First-principles data

BaCuO7P2 (#2) by r2SCAN → volume 13 Å³ per atom [experiment: volume = 12.84 Å³/atom (diffraction)]
CoIn12La4 (#229) by r2SCAN → volume 26 Å³ per atom
Cs2Te4U (#139) by r2SCAN+rVV10 → volume 46 Å³ per atom
Ba2Co9O14 (R-3) by r2SCAN+U → volume 11 Å³ per atom [experiment: Ba2Co9O14 (R-3m): volume = 10.84 Å³/atom (293 K, diffraction)]
RhTaTiV (#99) by r2SCAN → volume 15 Å³ per atom
Ca2Na4P4Si (#9) by r2SCAN → volume 23 Å³ per atom
CaCl2IRb (#123) by r2SCAN+rVV10 → volume 35 Å³ per atom
Na2FeTeO6 (R3) by r2SCAN+U → volume 12 Å³ per atom